DFT results

* rhombohedral Ca2CdTeO6 (R3): HSE06 mean atomic volume 13 Å^3/atom
* hexagonal close-packed titanium, biaxially strained by +2.4% in the (10-10) plane: TM mean atomic volume 18 Å^3/atom [lab value: unstrained Ti (P63/mmc): volume = 17.64 Å³/atom (diffraction)]
* TaIrCoNi (I-4m2): r2SCAN mean atomic volume 13 Å^3/atom
* orthorhombic MnPd3O6 (Cmmm): PBEsol mean atomic volume 11 Å^3/atom
* rhombohedral Sr2PtAl (R3m): r2SCAN mean atomic volume 34 Å^3/atom
* monoclinic Mo2WSe6 (Cm), at 1 gigapascals: PET-OMat-S+D3(BJ) (machine-learned potential) mean atomic volume 19 Å^3/atom
* tetragonal YMn2Ga2 (I4/mmm): BEEF-vdW (remark: not the ground state) mean atomic volume 18 Å^3/atom
* InGa2As3 (C2/m): PET-OMAD-S (machine-learned potential) mean atomic volume 25 Å^3/atom